Simulation summary

Al₃InO₆ (space group R3), biaxially strained by +1.2% in the (0001) plane
functional: GGA-PBEsol
lattice constant a: 5.024 Å
lattice constant c: 13.22 Å
density: 5.029 g/cm³
mean distance to the nearest neighbour: 1.911 Å
shortest distance from In to its first shell of neighbours: 2.079 Å
longest distance from In to its first shell of neighbours: 2.293 Å

AlBN₂ (space group R3m), biaxially strained by +1% in the (0001) plane
functional: r²SCAN
lattice constant a: 2.881 Å
lattice constant c: 13.93 Å
density: 3.275 g/cm³
mean distance to the nearest neighbour: 1.649 Å
shortest distance from Al to its first shell of neighbours: 1.811 Å
longest distance from Al to its first shell of neighbours: 1.872 Å

Pd (space group Fm-3m)
functional: GGA-PBEsol
lattice constant a: 3.873 Å
density: 12.17 g/cm³
mean distance to the nearest neighbour: 2.738 Å
shortest distance from Pd to its first shell of neighbours: 2.738 Å
longest distance from Pd to its first shell of neighbours: 2.738 Å
experiment: a = 3.891 Å (fcc), density 12.02 g/cm³ (wrought metal)

alpha-PbF2 (space group Pnma), +0.5% biaxial strain in the (010) plane
functional: GGA-PBEsol
lattice constant a: 6.440 Å
lattice constant b: 3.848 Å
lattice constant c: 7.702 Å
density: 8.533 g/cm³
mean distance to the nearest neighbour: 2.424 Å
shortest distance from Pb to its first shell of neighbours: 2.412 Å
experiment: PbF2 (Pnma): a = 6.427, b = 3.891, c = 7.636 Å (diffraction, on the paper's own axes); unstrained PbF2 (α, orthorhombic, Pnma): density 8.24 g/cm³

K₂NiO₂ (space group I4/mmm), biaxially strained by -1% in the (001) plane
functional: GGA-PBEsol
lattice constant a: 3.879 Å
lattice constant c: 12.70 Å
density: 2.936 g/cm³
mean distance to the nearest neighbour: 2.099 Å
shortest distance from O to its first shell of neighbours: 1.685 Å
longest distance from O to its first shell of neighbours: 1.685 Å
experiment: unstrained K2NiO2 (I4/mmm): a = 3.953, c = 12.853 Å

Ga2AlN3 (space group Immm), +0.5% uniaxial strain along [001]
functional: r²SCAN
lattice constant a: 2.947 Å
lattice constant b: 4.153 Å
lattice constant c: 8.885 Å
density: 6.366 g/cm³
mean distance to the nearest neighbour: 2.064 Å
shortest distance from N to its first shell of neighbours: 2.051 Å

Br₈Cl₂Eu₅ (space group P4/n)
functional: PBE+U
lattice constant a: 11.54 Å
lattice constant c: 7.117 Å

BiLi₂NbO₆ (space group R-3), +0.75% uniaxial strain parallel to [0001]
functional: GGA-PBEsol
lattice constant a: 5.198 Å
lattice constant c: 14.42 Å
density: 6.079 g/cm³
mean distance to the nearest neighbour: 1.974 Å
shortest distance from Bi to its first shell of neighbours: 2.112 Å
longest distance from Bi to its first shell of neighbours: 2.112 Å

AlB₃N₄ (space group Imm2), under 4 GPa pressure
functional: PBE+D3(BJ)
lattice constant a: 2.627 Å
lattice constant b: 11.68 Å
lattice constant c: 4.697 Å
density: 2.660 g/cm³
mean distance to the nearest neighbour: 1.494 Å
shortest distance from B to its first shell of neighbours: 1.362 Å

MgTiO3 (space group P4mm), at 5 GPa
functional: r²SCAN
lattice constant a: 3.669 Å
lattice constant c: 4.327 Å
density: 3.426 g/cm³
mean distance to the nearest neighbour: 1.871 Å
shortest distance from Mg to its first shell of neighbours: 2.047 Å
longest distance from Mg to its first shell of neighbours: 2.047 Å
experiment: MgTiO3 (geikielite, R-3) at ambient pressure: density 3.895 g/cm³ (299 K, X-ray cell volume)

Fe₄Ni (space group C2/m), biaxially strained by +1.5% in the (100) plane
functional: GGA-PBE
lattice constant a: 8.503 Å
lattice constant b: 2.509 Å
lattice constant c: 6.354 Å
density: 7.958 g/cm³
mean distance to the nearest neighbour: 2.498 Å
shortest distance from Fe to its first shell of neighbours: 2.491 Å

GeSiTi₂ (space group P2/m)
functional: GGA-PBEsol
lattice constant a: 2.824 Å
lattice constant b: 3.772 Å
lattice constant c: 5.644 Å
density: 5.503 g/cm³
mean distance to the nearest neighbour: 2.603 Å
β of the conventional cell: 99.55 °

Fe₅Ni₃Pt₂ (space group P4/mmm), biaxially strained by -0.5% in the (001) plane
functional: GGA-PBEsol
lattice constant a: 2.579 Å
lattice constant c: 17.84 Å
density: 11.84 g/cm³
mean distance to the nearest neighbour: 2.512 Å
shortest distance from Pt to its first shell of neighbours: 2.579 Å
longest distance from Pt to its first shell of neighbours: 2.656 Å

NbO₆Pb₂Ti (space group P4/mmm), biaxially strained by +2.4% in the (110) plane
functional: LDA
lattice constant a: 3.958 Å
lattice constant c: 8.091 Å
density: 8.539 g/cm³
mean distance to the nearest neighbour: 2.132 Å
shortest distance from Ti to its first shell of neighbours: 1.979 Å
longest distance from Ti to its first shell of neighbours: 2.007 Å

Mn₃O₈V₃ (space group R-3m)
functional: PBE+U
lattice constant a: 6.127 Å
lattice constant c: 15.19 Å

Li₂Pt₅Zn₅ (space group Cmm2), biaxially strained by -1.5% in the (001) plane
functional: GGA-PBEsol
lattice constant a: 5.259 Å
lattice constant b: 8.371 Å
lattice constant c: 8.784 Å
density: 11.30 g/cm³
mean distance to the nearest neighbour: 2.533 Å
shortest distance from Pt to its first shell of neighbours: 2.477 Å

KNbO₃ (space group P4mm), biaxially strained by -2.4% in the (001) plane
functional: GGA-PBE
lattice constant a: 3.898 Å
density: 3.964 g/cm³
mean distance to the nearest neighbour: 2.078 Å
shortest distance from Nb to its first shell of neighbours: 1.791 Å
longest distance from Nb to its first shell of neighbours: 1.994 Å
strain normal to the (001) plane: 17.90 %
experiment: unstrained KNbO3 (perovskite type): density 4.62 g/cm³ (X-ray cell volume); unstrained KNbO3 (tetragonal perovskite, P4mm): a = 3.997 Å

FeS₆Ta₃ (space group P6₃22), -1.5% uniaxial strain parallel to [0001]
functional: GGA-PBEsol
lattice constant a: 5.677 Å
lattice constant c: 11.26 Å
density: 8.356 g/cm³
mean distance to the nearest neighbour: 2.314 Å
shortest distance from Ta to its first shell of neighbours: 2.437 Å
longest distance from Ta to its first shell of neighbours: 2.474 Å
experiment: unstrained FeS6Ta3 (ordered 2s-NbS2 superstructure, P6322): a = 5.739, c = 12.289 Å (X-ray powder diffraction)

rock-salt ScN (space group Fm-3m)
functional: GGA-PBEsol
lattice constant a: 4.465 Å
density: 4.400 g/cm³
mean distance to the nearest neighbour: 2.232 Å
shortest distance from N to its first shell of neighbours: 2.232 Å
longest distance from N to its first shell of neighbours: 2.232 Å
experiment: a = 4.498 Å (powder X-ray diffraction), density 4.21 g/cm³ (cubic, theoretical density)

CN₂Nb₃Ta₃ (space group P3m1), biaxially strained by -2.25% in the (0001) plane
functional: GGA-PBEsol
lattice constant a: 3.032 Å
lattice constant c: 14.80 Å
density: 12.14 g/cm³
mean distance to the nearest neighbour: 2.148 Å
shortest distance from Ta to its first shell of neighbours: 2.139 Å
longest distance from Ta to its first shell of neighbours: 2.154 Å

CoPd2NiGe4 (space group Pm), -1.5% uniaxial strain along [001]
functional: LDA
lattice constant a: 5.505 Å
lattice constant b: 3.434 Å
lattice constant c: 5.908 Å
density: 9.233 g/cm³
mean distance to the nearest neighbour: 2.368 Å
shortest distance from Ni to its first shell of neighbours: 2.389 Å

O₆RuSr₂Zr (space group I4/m), +1% uniaxial strain parallel to [001]
functional: GGA-PBE
lattice constant a: 5.689 Å
lattice constant c: 8.248 Å
density: 5.766 g/cm³
mean distance to the nearest neighbour: 2.142 Å
shortest distance from Sr to its first shell of neighbours: 2.657 Å
longest distance from Sr to its first shell of neighbours: 3.125 Å

MgVCrO4 (space group Imma)
functional: GGA-PBEsol
lattice constant a: 5.807 Å
lattice constant b: 5.964 Å
lattice constant c: 8.290 Å
density: 4.424 g/cm³
mean distance to the nearest neighbour: 1.960 Å

Cu₃NiPt₂ (space group P-3m1), biaxially strained by +1% in the (0001) plane
functional: GGA-PBE
lattice constant a: 2.718 Å
lattice constant c: 12.62 Å
density: 13.15 g/cm³
mean distance to the nearest neighbour: 2.592 Å
shortest distance from Ni to its first shell of neighbours: 2.642 Å
longest distance from Ni to its first shell of neighbours: 2.718 Å